{"compound": "MoGeSi", "space_group": "I4mm", "system": "(110) slab, 4.6 Å thick film", "method": "PBE", "work function Φ [eV]": 4.24}
{"compound": "Cd4ZnTe5", "space_group": "R3m", "system": "(11-20) surface, 9.1 Å film", "method": "r2SCAN", "mean nearest-neighbor separation [angstrom]": 2.738, "film thickness measured between the outermost atomic centers [angstrom]": 7.493, "closest atom–atom distance [angstrom]": 2.592}
{"compound": "AgAu", "space_group": "P4/mmm", "method": "PBE", "DOS near E_F (about ±0.4 eV) [states/eV per atom]": 0.254, "VRH shear modulus G [GPa]": 25.99, "E_VRH [GPa]": 72.27}
{"compound": "silica (SiO2)", "space_group": "Cc", "system": "(010) slab, 4.4 Å thick film", "method": "HSE06@PBE", "theoretical direct gap E_g,dir [eV]": 7.274, "experimental value": "bulk SiO2 (P42/mnm): optical gap = 8.75 eV (single crystal, 290 K, optical absorption threshold)"}
{"compound": "cesium hexaiodostannate double perovskite", "system": "Sn_{i}^× center, 36-atom host supercell", "method": "PBEsol", "remark": "doubtful", "cell spin magnetic moment [Bohr magnetons]": 0.448, "largest local spin magnetic moment μ_spin [Bohr magnetons]": 0.061}
{"compound": "ScVNO", "space_group": "R3m", "system": "(11-20) slab, 4.5 Å thick film", "method": "PBE", "remark": "doubtful", "work function Φ [eV]": 2.40}
{"compound": "PtTe", "space_group": "R-3m", "system": "neutral Pt-on-Te antisite, 28-atom cell", "method": "PBEsol", "DOS near E_F (about ±0.4 eV) [states/eV per atom]": 0.485}
{"compound": "TaPbPCl", "space_group": "P3m1", "method": "PBE+D3(BJ)", "lowest q = 0 optical phonon frequency ν_opt (minus sign if imaginary) [cm^-1]": 28.41}
{"compound": "Pd2Al3", "space_group": "C2/m", "system": "Al_{Pd}^× center, 30-atom simulation cell, -1.5% equibiaxial strain parallel to (11-20)", "method": "PBEsol", "DOS near E_F (about ±0.4 eV) [states/eV per atom]": 0.213}
{"compound": "WMoSi4", "space_group": "P21/m", "system": "neutral O interstitial, 24-atom cell", "method": "PBE", "DOS near E_F (about ±0.4 eV) [states/eV per atom]": 0.174}
{"compound": "β-germanium nitride", "space_group": "P63/m", "system": "(0001) slab, 7.8 Å thick film", "method": "PBEsol", "ionization energy [eV]": 6.00}
{"compound": "SrCdSbF", "space_group": "P4/nmm", "system": "(100) slab, 6.6 Å thick film", "method": "PBEsol", "ionization energy [eV]": 3.15}
{"compound": "GaAl3O6", "space_group": "R3", "system": "Ge_{Al} center (site 2 of 3), substituted fraction x = 1/12", "method": "PBE", "cell spin magnetic moment [Bohr magnetons]": 0.925, "largest local spin magnetic moment μ_spin [Bohr magnetons]": 0.316}
{"compound": "CrMoN2", "space_group": "P3m1", "system": "V_{N}^× center (site 1 of 4), 32-atom host supercell", "method": "r2SCAN", "DOS near E_F (about ±0.4 eV) [states/eV per atom]": 0.506}
{"compound": "Ga2PAs", "space_group": "Pmn21", "method": "PBEsol", "theoretical largest energy gap near the Fermi level [eV]": 1.028, "theoretical E_LUMO − E_HOMO [eV]": 1.028, "experimental value": "Ga2PAs (alloy, F-43m): band gap = 2.0 eV (300 K)"}
{"compound": "cupric oxide (CuO)", "space_group": "P42/mmc", "system": "(101) slab, 10.1 Å thick film", "method": "SevenNet-0 (machine-learned potential)", "γ_surf [J m⁻²]": 0.60}
{"compound": "HgZnSeTe", "space_group": "P3m1", "system": "(11-20) slab, 6.5 Å thick film", "method": "r2SCAN", "conduction band minimum below the vacuum level [eV]": 4.08}
{"compound": "CoPt2NiAl4", "space_group": "Amm2", "system": "V_{Co}^× center, +1.5% biaxial strain in the (001) plane of the ordered structure, 32-atom supercell, referenced to the pure elements", "method": "PBEsol", "formation enthalpy [eV]": 0.72}
{"compound": "TiIrO4", "space_group": "Cmmm", "system": "(010) slab, 9.8 Å thick film", "method": "PBE", "DOS near E_F (about ±0.2 eV) [states/eV per atom]": 0.523}
{"compound": "cadmium oxide (CdO)", "system": "(110)-oriented slab, around 9 angstroms thick, outermost cadmium swapped out for nickel", "method": "WC", "work function Φ [eV]": 5.13}
{"compound": "AuCu3-type LaPb3", "method": "RPBE", "DOS near E_F (about ±0.2 eV) [states/eV per atom]": 0.699}
{"compound": "TaNb2Ru9", "space_group": "P-3m1", "system": "(0001) slab, 6.7 Å thick film", "method": "PBEsol", "DOS near E_F (about ±0.2 eV) [states/eV per atom]": 1.287}
{"compound": "HfZr", "space_group": "P-6m2", "system": "(11-20) slab, 8.0 Å thick film", "method": "PBE", "work function Φ [eV]": 3.15}
{"compound": "HfSn2S6", "system": "two-dimensional structure", "method": "HSE06@PBE", "conduction band minimum below the vacuum level [eV]": 5.43}
{"compound": "SnGeSe2", "space_group": "Cm", "method": "r2SCAN", "cell volume per atom [Å³/atom]": 25.9}
{"compound": "Ti2GaAs3", "space_group": "P-6m2", "system": "(11-20) slab, 5.4 Å thick film", "method": "PBE", "DOS near E_F (about ±0.2 eV) [states/eV per atom]": 0.497}
{"compound": "2H epsilon-gallium selenide", "system": "two-dimensional structure, 3L", "method": "MACE-MPA-0+D3(BJ) (machine-learned potential)", "cleavage energy [J m⁻²]": 0.34}
{"compound": "InAlO3", "space_group": "R3c", "method": "r2SCAN", "remark": "doubtful: it includes the strain energy of another functional's geometry", "enthalpy of formation [eV per atom]": -2.56}
{"compound": "BiSbSeTe2", "space_group": "P1", "system": "V_{Te}^× center (site 3 of 4), 30-atom cell, μ_i = μ_i(pure element)", "method": "PBE", "remark": "doubtful: it includes the strain energy of another functional's geometry", "formation enthalpy [eV]": 1.13}
{"compound": "niobium monocarbide (NbC)", "system": "(110)-oriented slab, around 13 angstroms thick, outermost niobium swapped out for tungsten", "method": "PBEsol", "mean nearest-neighbor separation [angstrom]": 2.153, "height difference Δz between the highest and lowest atoms [angstrom]": 11.02, "minimum distance d_min from a substitution site to any atom in the rest of the slab [angstrom]": 2.028}
{"compound": "BeAlGaO4", "space_group": "P21/m", "method": "PBE", "bulk modulus B_0 [GPa]": 150}
{"compound": "In6AlGaN8", "space_group": "Cm", "method": "PBE0", "theoretical energy gap [eV]": 2.25}